| Formula | Symmetry | System | Method | Result | experiment |
|---|---|---|---|---|---|
| RbGaO₂ | I4̄2d | - | HSEsol | calculated min. direct gap 4.928 eV | - |
| GaAl2N2P | I-4m2 | - | r²SCAN | calculated min. direct gap 0.704 eV | - |
| Cs2Rb2BeAsP | R3m | - | DD-r2SCANH | calculated min. direct gap 2.356 eV | - |
| Ce₂N₂S | P3̄m1 | with the lattice vectors of Ce₂N₂Se | DD-RSH-CAM | calculated min. direct gap 2.357 eV | - |
| Mg₂PAt | I4̄2d | - | N12-SX | calculated min. direct gap 2.602 eV | - |
| delafossite CuAlO2 | R-3m | - | PBE0 | calculated min. direct gap 4.839 eV | - |
| Cs₂Na₂HgAs₂ | R3̄m | - | evGW@r2SCAN | calculated min. direct gap 1.846 eV | - |
| BeHgSi₂P₄ | I4̄ | - | PBEsol | calculated min. direct gap 1.414 eV | - |
| Cs2CdCl2Br2 | I4/mmm | - | r2SCAN-L | calculated min. direct gap 3.276 eV | - |
| InAlO₃ | R3m | +1.5% strain applied along the [112̄0] axis | HSE06 | calculated min. direct gap 4.103 eV | - |
| HgZn₃S₄ | Amm2 | - | HISS+SOC | calculated min. direct gap 2.666 eV | - |
| CdMg₃O₄ | R3̄m | - | mBEEF | calculated min. direct gap 3.016 eV | - |
| RbCdSbBr₃Cl₃ | P1 | -1.6% strain applied along the [100] axis | r2SCAN0+SOC | calculated min. direct gap 4.558 eV | - |
| NaAg₂BiBr₃Cl₃ | P1 | - | PBEsol+D3(BJ) | calculated min. direct gap 2.334 eV | - |
| beryllium nitride (Be₃N₂) | P6₃/mmc | - | r²SCAN | calculated min. direct gap 5.467 eV | Be3N2 (Ia-3): band gap 3.8 eV (film, ellipsometry) |
| hexabromodisilane (SiBr₃) | R3̄ | - | r2SCANh | calculated min. direct gap 5.402 eV | - |
| zinc thioaluminate (ZnAl₂S₄) | P4̄2m | - | PBEsol | calculated min. direct gap 2.917 eV | - |
| K₂ThSb₂ | P3̄m1 | - | HSE06 | calculated min. direct gap 1.504 eV; hole effective mass m_h* harmonically averaged over directions 0.382 mₑ; G_H 12.91 GPa; Hill-averaged Young's modulus 31.47 GPa; elastic stiffness c11 50.43 GPa; elastic stiffness c12 17.03 GPa | - |
| indium(III) antimonide (InSb) | - | +1.2% strain applied along the [001] axis | HSE06 | calculated min. direct gap 0.241 eV | unstrained InSb (sphalerite, F-43m): band gap 0.18 eV (at Γ) |
| half-Heusler ScPdSb | - | +1.5% biaxial strain parallel to (001) | PBEsol | calculated min. direct gap 1.095 eV | - |
| In₂GaAl₃P₆ | P4̄m2 | - | HSE06 | calculated min. direct gap 2.379 eV | - |
| YO₂ | C2/m | with the lattice vectors of LaO₂ | CAM-B3LYP | calculated min. direct gap 8.815 eV | - |
| Ca₃BAsO₃ | P6₃/mmc | - | RS-DDH | calculated min. direct gap 3.513 eV | - |
| zinc tin phosphide (ZnSnP₂) | P4̄m2 | - | DD-RSH-CAM | calculated min. direct gap 1.231 eV | ZnSnP2 (chalcopyrite, I-42d): band gap 1.45 eV |
| GaAl₃N₄ | P4̄3m | +0.75% biaxial strain parallel to (001) | RS-DDH | calculated min. direct gap 4.928 eV | Al0.75Ga0.25N (alloy, wurtzite, P63mc): band gap 5.25 eV (film, 300 K, deep-UV photoluminescence) |
| In₂Al₄P₃As₃ | P3m1 | -2% biaxial strain parallel to (0001) | PBE0 | calculated min. direct gap 2.342 eV | - |
| GaAl₂BAs₄ | R3m | with the lattice vectors of GaAl₂BP₄ | TASK | calculated min. direct gap 1.120 eV | - |
| ZnTlAlSe3Te | P1 | -1.5% biaxial strain in the (001) plane | r²SCAN | calculated min. direct gap 0.789 eV | - |
| Cd2Zn3S3Se2 | Imm2 | +3% biaxial strain in the (010) plane, other dimensions held | HSE06 | calculated min. direct gap 2.006 eV | - |
| aluminum thiophosphate (AlPS₄) | I4̄ | -3% biaxial strain parallel to (001) | r²SCAN | calculated min. direct gap 3.058 eV | - |
| Ag₂WTe₄ | I4̄2m | - | SCAN | calculated min. direct gap 0.779 eV | - |
| Zn4S3Se | Pmm2 | - | mBEEF | calculated min. direct gap 2.624 eV | - |